## Cr3Si [Fm-3m], +1.6% uniaxial strain along [001]
r²SCAN results
remark: doubtful
magnetization M: 0.5 μB per atom

## In2BN2P [Imm2, No. 44]
r²SCAN results
crystal density: 5.812 g cm⁻³
average nearest-neighbor distance: 1.853 angstrom
unit-cell parameter a: 3.430 angstrom
lattice parameter b: 9.707 angstrom
cell parameter along the c axis: 5.139 angstrom
mean distance between the indium site and the 3 closest atoms: 2.193 angstrom

## Nb4Co [I4/m], on the lattice of Nb4Rh
HSE results
remark: without LO-TO splitting
highest phonon wavenumber at q = 0 (without LO–TO splitting): 245 cm^-1

## CaCuO2 [Cmmm, No. 65]
r²SCAN results
DOS within ~0.4 eV of E_F: 0.177 states/eV per atom

## Mo2PtNi [I4/mmm, No. 139]
PET-OMat-S (machine-learned potential) results
ΔH_f: -0.1 eV atom⁻¹

## YSF [P63mc, No. 186]
r²SCAN results
static dielectric constant ε_0: 11

## Ni2CuIn [I4/mmm, No. 139]
r²SCAN results
bulk resistivity at room temperature: 5 μΩ cm

## WN [P63mc, No. 186]
r²SCAN results
atomic volume: 12 Å^3/atom
measured: WN (P-6m2): volume = 10.23 Å³/atom (diffraction)

## Ta5Au [Cmmm, No. 65]
GGA-PBEsol results
DOS within ~0.2 eV of E_F: 0.868 states/eV per atom

## HfZrMo2 [Fm-3m, No. 225]
SCAN results
atomic volume: 18 Å^3/atom

## Ba2SrSO6 [Fm-3m, No. 225]
r²SCANh results
calculated bandgap: 5.3 eV

## BeZnSi2As4 [I-4]
HSE results
calculated bandgap: 1.8 eV

## Ca2RhZn3 [R-3m, No. 166]
GGA-PBEsol results
DOS within ~0.2 eV of E_F: 0.625 states/eV per atom
Voigt–Reuss–Hill shear modulus: 34.06 GPa
E_VRH: 88.84 GPa
stiffness matrix element C11: 111.7 GPa
stiffness matrix element C12: 51.03 GPa
stiffness matrix element C13: 54.77 GPa

## Y3ScPt4 [P4/mmm, No. 123]
HSE results
ΔH_f: -1.3 eV atom⁻¹

## tetragonal BaWO4, (001) in-plane biaxial strain of +1%
GGA-PBEsol results
static dielectric constant ε_0: 10
measured: unstrained BaWO4 (scheelite, I41/a): static permittivity = 8.1 (ceramic, microwave frequency)

## SrAu4ZnIn [I-4m2, No. 119]
GGA-PBEsol results
ΔH_f: -0.4 eV atom⁻¹